Computed values

Task: estimate the DFT (PBEsol) result for RbKNb2O6 (R3m).
Answer: mean atomic volume 13.1 Å³ per atom

Q: What does HISS give for In<sub>5</sub>MgO<sub>8</sub> (F-43m)?
A: The mean atomic volume is 13.2 Å³ per atom.

Q: What does DFT (PBEsol) give for Sc<sub>6</sub>Mg<sub>2</sub>C (Fm-3m)?
A: The mean atomic volume is 21.3 Å³ per atom.

Task: estimate the DFT (PBEsol) result for SnAu (P2<sub>1</sub>/m).
Answer: mean atomic volume 21.4 Å³ per atom
As measured, SnAu (P63/mmc) has a volume of 22.35 Å³/atom (diffraction).

Task: estimate the HSE06 hybrid DFT result for Mo<sub>5</sub>V (Cmmm).
Answer: mean atomic volume 15.0 Å³ per atom

Task: estimate the DFT-LDA result for CaTl2O2 (R-3m).
Answer: mean atomic volume 17.8 Å³ per atom

Q: What does PET-OMat-S (machine-learned potential) give for Ir<sub>7</sub>Ti (Fm-3m) (-1% biaxial strain in the (001) plane)?
A: The mean atomic volume is 14.4 Å³ per atom.

Task: estimate the DFT-LDA result for Ni2B (I4/mcm).
Answer: mean atomic volume 8.2 Å³ per atom
Experiment gives it a volume of 8.82 Å³/atom (diffraction).

Task: estimate the r2SCAN meta-GGA result for HfRu2TiO8 (Cmmm).
Answer: mean atomic volume 11.0 Å³ per atom

Task: estimate the DFT (PBEsol) result for ZrPbO<sub>3</sub> (R-3).
Answer: mean atomic volume 16.3 Å³ per atom
In experiments on ZrPbO3 (Pbam), the volume is 14.25 Å³/atom (300 K, diffraction).

Q: What does r²SCAN+rVV10 give for GaAl<sub>3</sub>Y<sub>4</sub>O<sub>12</sub> (P-1)?
A: The mean atomic volume is 10.3 Å³ per atom.

Task: estimate the SevenNet-l3i5 (machine-learned potential) result for MoNb<sub>2</sub> (P4/mmm).
Answer: mean atomic volume 17.5 Å³ per atom

Q: What does r2SCAN meta-GGA give for In<sub>4</sub>CuAu (I422)?
A: The mean atomic volume is 20.9 Å³ per atom.

Q: What does rVV10 give for SrS<sub>2</sub>O<sub>6</sub> (R3)?
A: The mean atomic volume is 18.8 Å³ per atom.

Q: What does HSE06+D3 give for GeF<sub>4</sub> (I-43m) (at 2 GPa)?
A: The mean atomic volume is 14.1 Å³ per atom.
Measurements on GeF4 (I-43m) at ambient pressure find a volume of 16.50 Å³/atom (diffraction).

Task: estimate the vdW-DF2 result for SnSiP<sub>2</sub> (I-42d).
Answer: mean atomic volume 24.6 Å³ per atom